r²SCAN+rVV10 gives orthorhombic iron tetrafluoride [Cmmm] (+0.75% axial strain in the [100] direction) (remark: not the ground state; doubtful: two programs disagree under rVV10) a lattice constant a of 5.928 angstrom, a unit-cell parameter b of 6.774 angstrom and a ⟨ε⊥⟩ of 1.282 %.

r²SCAN predicts that trigonal LaAl2SiSn [P3m1] has an electrical resistivity at 300 K of 38.1 μΩ·cm.

As measured, unstrained Y2O3 (Ia-3) has a volume of 14.90 Å³/atom (295 K, diffraction). r²SCAN predicts that hexagonal yttrium(III) oxide [P-3m1] (+2.25% axial strain in the [1-100] direction) has an average volume per atom of 13.6 A^3/atom.

r²SCAN gives tetragonal MgScNO [P4/mmm] (-1.2% axial strain in the [001] direction) a calculated minimum vertical band gap of 1.284 eV.

optB88-vdW predicts that tetragonal PdGeSi [I4mm] (remark: without LO-TO splitting) has a maximum zone-center phonon frequency (no LO-TO splitting) of 230 cm-1.

TPSS predicts that monoclinic GeHfO3 [P21/m] (remark: doubtful) has a hole conductivity effective mass (directional harmonic mean) of 1.493 mₑ.

r²SCAN gives Ti3Te2Se [R32] (remark: without LO-TO splitting) a maximum zone-center phonon frequency (no LO-TO splitting) of 284 cm-1.

AM05 gives Pb3GeO6 [R-3] an E_form of -1.07 eV per atom.

r²SCAN predicts that zinc-blende beryllium sulphide (+3% biaxial (001) strain at constant perpendicular cell length) (remark: without LO-TO splitting) has a maximum zone-center phonon frequency (no LO-TO splitting) of 513 cm-1.

r²SCAN gives monoclinic Hf2ZrTi3N6 [C2/m] (at a pressure of 3 GPa) a lowest optical-branch frequency at the BZ center (negative for an imaginary mode) of 84.73 cm-1.

HSE06+D3 predicts that monoclinic tellurium disulfide [C2] has a calculated energy gap of 2.16 eV.

r²SCAN+D3(BJ) predicts that Al2B2P3As [P3m1] has a calculated energy gap of 0.23 eV.

GGA-PBEsol predicts that tetragonal WMoRu2 [I4/mmm] (remark: without LO-TO splitting) has a maximum zone-center phonon frequency (no LO-TO splitting) of 219 cm-1.

DD-PBE0 gives LiFeF6 [P312] (on the lattice of LiRuF6) a maximum spin magnetic moment on a single atom of 2.875 μB.

GGA-PBEsol predicts that tetragonal Sr2SbH [P4/nmm] (keeping the Ca2SbH lattice) has a mean distance to the closest neighbouring atom of 2.533 angstrom and a first-shell ⟨d⟩ at the Sr site of 2.372 angstrom.

SG4 predicts that orthorhombic Cs2TiSe3 [Cmcm] (ε_biax = -1% in the (010) plane) has a strain energy of 1.025 meV/atom and a mean biaxial stress (tension positive) of -0.429 GPa.

PET-OMat-S (machine-learned potential) predicts that tetragonal Ga2AlP2As [I-4m2] has a lowest optical-branch frequency at the BZ center (negative for an imaginary mode) of 81.75 cm-1.

r²SCAN predicts that tetragonal SrTiN2 [I-42d] has an orientationally averaged electronic relative permittivity εr,∞ of 6.359, a n∞ (orientational average) of 2.522 and an optical anisotropy Δn (ne − no) of -0.103.

In the lab, Mg2SiO4 (forsterite, Pnma) shows a static permittivity of 6.2 (298 K). r²SCAN predicts that trigonal magnesium orthosilicate [P-3m1] has a total (electronic + ionic) dielectric constant of 7.5.

r²SCAN gives cubic TaRuRhGa [F-43m] an average DOS within approximately ±0.2 eV of the Fermi level of 0.918 states/eV per atom and a mean Fermi speed of 2.437 10⁵ m/s.

rVV10 predicts that trigonal Co4S3OCl4 [P3m1] has a GH of 22.06 GPa, a Young's modulus (Voigt–Reuss–Hill average) of 56.75 GPa, a C11 of 154.7 GPa, a C12 of 41.39 GPa and a C13 of 18.01 GPa.

r²SCAN+SOC gives rhombohedral Ga2Se2Te [R-3m] (keeping the Sb2Se2Te lattice) an average DOS within approximately ±0.2 eV of the Fermi level of 0.444 states/eV per atom.

AM05 predicts that orthorhombic Sn2GeSi [Pmm2] (+1.5% biaxial (001) strain at constant perpendicular cell length) has an average DOS within approximately ±0.2 eV of the Fermi level of 0.072 states/eV per atom, a strain energy of 4.682 meV/atom and a mean biaxial stress (tension positive) of 1.732 GPa.

GFN1-xTB (tight binding) gives tetragonal B2NP [P-4m2] (ε_biax = +1.2% in the (110) plane) an average volume per atom of 8.9 A^3/atom.